Calculated properties

| Compound | Space group | Case | Functional | Remark | Calculated bandgap energy [eV] | experiment |
|---|---|---|---|---|---|---|
| Sc2Fe2CoAl | C2/m | -1% biaxial strain in the (100) plane | PBEsol | - | 0.0 | - |
| Mg3CdZn2S6 | Cm | - | HSE06 | - | 3.6 | - |
| FeCo2Ga4 | I4/mmm | - | OFR2 | - | 0.0 | - |
| Mo5Co | Cmmm, No. 65 | - | OFR2 | - | 0.0 | - |
| C16H22N2O4S | P1 | at 2 GPa | HSE06+D3(BJ) | - | 2.1 | - |
| gurimite (barium orthovanadate) | - | - | HSE06 | - | 5.5 | optical gap 4.0 eV (rhombohedral, fundamental absorption boundary, optical absorption) |
| fcc argon | Fm-3m, No. 225 | +0.8% biaxial strain in the (111) plane | DSH | doubtful: the differences between the cells may be largely numerical noise or rounding | 14.7 | unstrained Ar (fcc, Fm-3m): band gap 14.2 eV |
| CsRbH2 | P4/mmm | +2.4% biaxial strain in the (110) plane, other dimensions held | GW (G₀W₀@PBE) | - | 4.4 | - |
| cubic dimagnesium germanide | - | +2% uniaxial strain along [001] | mTASK | - | 0.9 | unstrained Mg2Ge (CaF2 type, Fm-3m): band gap 0.57 eV (indirect, optical) |
| TlCdCrF6 | P312, No. 149 | - | HSE06 | - | 4.9 | - |
| Tl3SeO4F | I4/mcm | - | mBJ | - | 4.0 | - |
| PrMo2Si2C | P4/mmm | -1.5% biaxial strain in the (001) plane | r2SCAN+rVV10 | 4f levels left out | 0.0 | - |
| zircon (ZrSiO4) | - | +2% biaxial strain in the (110) plane, other dimensions held | HSEsol | - | 6.2 | unstrained ZrSiO4 (body-centred tetragonal, I41/amd): band gap 6.5 eV (approximate) |
| molybdenum(VI) fluoride | P-31m, No. 162 | - | B1WC | - | 5.6 | - |
| PbB2Se4 | I422, No. 97 | - | RS-DDH | - | 2.4 | - |
| RuNiAg2Al6 | Amm2 | - | HISS | - | 0.0 | - |
| MnFe2PdNi2 | Pmmm, No. 47 | at 4.5 GPa | r2SCAN | - | 0.0 | - |
| C12H12O4 | C2/m, No. 12 | at 4.5 GPa | SCAN+rVV10 | - | 4.4 | - |
| lanthanum nickel borocarbide | I4/mmm, No. 139 | - | optB86b-vdW | - | 0.0 | - |
| ScMn2Al5 | I4/mmm, No. 139 | - | TM | - | 0.0 | - |
| Y2RuZnC | P4/mmm, No. 123 | -2% biaxial strain in the (100) plane | HSE06 | - | 0.0 | - |
| C20H8S2 | P21/c | - | SCC-DFTB+LJ (tight binding) | - | 2.2 | - |
| FeSi-type RuSi | P213 | +2.4% uniaxial strain along [110] | r2SCAN | - | 0.2 | unstrained RuSi (P213): band gap 0.31 eV (activated resistivity) |
| Mn2Ga5 | P4/mbm, No. 127 | -4.5% biaxial strain in the (001) plane, other dimensions held | HSE06 | - | 0.0 | - |
| Sc5Ag4Sn | P4/mmm, No. 123 | on the lattice of Sc5Ag4Al | LDA | - | 0.0 | - |
| Ge2SeTe | Cm, No. 8 | +3% biaxial strain in the (001) plane, other dimensions held | r2SCAN0 | - | 1.5 | - |
| ZnSc4As4S | R3m, No. 160 | -1.5% uniaxial strain along [11-20] | HSE06 | - | 1.9 | - |
| Sc4GeSe3 | Cmmm, No. 65 | - | WC | - | 0.0 | - |
| Ag6Cu | R-3, No. 148 | - | HSE06 | - | 0.0 | - |
| demicheleite-(Br) (bismuth thiobromide) | Pnma, No. 62 | +2.4% biaxial strain in the (010) plane | HSE06@PBE | - | 2.7 | unstrained BiSBr (SbSI type, Pnma): band gap 1.88 eV |
| Ba2AgMg4Al3 | P-4m2, No. 115 | - | LDA | - | 0.0 | - |
| Hf3IrAu2Al3 | P-62m, No. 189 | at 8 GPa | SCAN | - | 0.0 | - |